{"formula": "Ti2VC2Si", "sg": "P3m1", "xc": "PET-MAD-S 1.6 (machine-learned potential)", "volume [Å³/atom]": 11.5}
{"formula": "BaGa2Pd2Sc", "sg": "P-3m1, #164", "xc": "HSE", "volume [Å³/atom]": 22.3}
{"formula": "indium(I) chloride", "sg": "Cmcm, #63", "case": "under biaxial strain of -0.75% in the (001) plane", "xc": "r²SCAN", "volume [Å³/atom]": 29.3, "measured": "unstrained InCl (P213): volume 29.56 Å³/atom (diffraction)"}
{"formula": "Ag3SeTe5Tl3", "sg": "Cm, #8", "xc": "r²SCAN", "volume [Å³/atom]": 27.6}